Simulation summary

crystal	space group	system	functional	remark	magnetic moment per atom [μ_B/atom]	measured
AgMnZnAsTe4	I-4	on the lattice of AgLiMnAsTe4	BEEF-vdW	-	0.62	-
Co4NbSc3	P4/mmm, tetragonal	-	BEEF-vdW	-	0.29	-
Co5MoNb6	Immm, orthorhombic	-	r²SCAN	-	0.74	-
Sn2MnSe3S3	Cm	-	r²SCAN	-	0.33	-
Co2USi2	Fmmm, orthorhombic	+3% equibiaxial strain in (001)	PBEsol	-	0.24	-
Al2Fe6N	P4/mmm, tetragonal	-	HLE17	-	1.50	-
PtCo4Mn	P2/m, monoclinic	-	N12	-	1.69	-
FeMoSrP2	I-4m2, tetragonal	↑↑↓ spin order	LDA	-	0.12	-
Sc6Ru4FeCo	P4/mmm	-	optB88-vdW	-	0.09	-
Co4TiGe3	I4/mmm, tetragonal	+1.2% equibiaxial strain in (001)	PBEsol	-	0.34	-
MnS2	P63mc, hexagonal	up-up-down-down magnetic structure	r2SCAN+rVV10	-	0.00	-
RaCr2Bi2	I4/mmm	at 2 GPa	TM	-	0.00	-
NiCo5Ir	Cmmm, orthorhombic	-	r²SCAN	-	1.52	-
MnB	Cmcm, orthorhombic	+1.6% equibiaxial strain in (010)	vdW-DF2	-	0.78	unstrained MnB (Cmcm): saturation moment per atom = 0.77 μB (10 K, vibrating-sample magnetometry)
Sc5Co4Ge	P4/mmm	-	PBEsol	-	0.13	-
GaIrCaSrO6	Cm, monoclinic	-	rMS-RPBEl	-	0.20	-
AlCo3Ti2	P4/mmm, tetragonal	-	LDA	-	0.17	-
SmFe2C2	I4/mmm	+3% biaxial strain in the (100) plane, other dimensions held	v2-sregTM	-	1.08	-
Ru3Ti5	Im-3m, cubic	-	vdW-DF	-	0.00	-
Cu3Ag4Ni	C2/m, monoclinic	fixed Ag4PtCu3 cell	r²SCAN	-	0.00	-
VO2	Fm-3m, cubic	fixed WO2 cell	PBEsol	-	0.33	-
Ta2Cr2AlC3	P63/mmc	-1% biaxial strain in the (0001) plane	MGGAC	-	0.38	-
PtNi	P2/m, monoclinic	+1% uniaxial deformation along [001]	vdW-DF2	-	0.45	unstrained Ni0.5Pt0.5 (alloy, Fm-3m): saturation moment per atom = 0.22 μB (average moment per atom)
V2MgO5	Cmcm, orthorhombic	under +3.38% shear between [001] and [100]	PBEsol+SOC	-	0.25	-
ordered FeCo2Si1.5Ge0.5	Pmm2, orthorhombic	-1% uniaxial deformation along [001]	r²SCAN	-	0.61	-
NiMn2W	P4/mmm, tetragonal	-	PBEsol+SOC	-	0.36	-
ReCs2F6	P-3m1, trigonal	-1.5% equibiaxial strain in (0001)	PBEsol	-	0.33	-
AlPd3PtCo3	C2/c, monoclinic	-	BEEF-vdW	-	0.72	-
BiNiF5	C2/c, monoclinic	AFM ↑↓↑↓	HSE06	-	0.00	-
1T-CrTe2	-	fixed NbTe2 cell	HSE06	-	0.86	unstrained CrTe2 (P-3m1): saturation moment per atom = 0.7 μB (magnetisation)
V2CrCN2	Fmmm, orthorhombic	-0.5% equibiaxial strain in (001)	r²SCAN	doubtful	0.00	-
CrPt2Al	P4/mmm	on the lattice of CrPt2Ga	PBEsol	-	0.00	-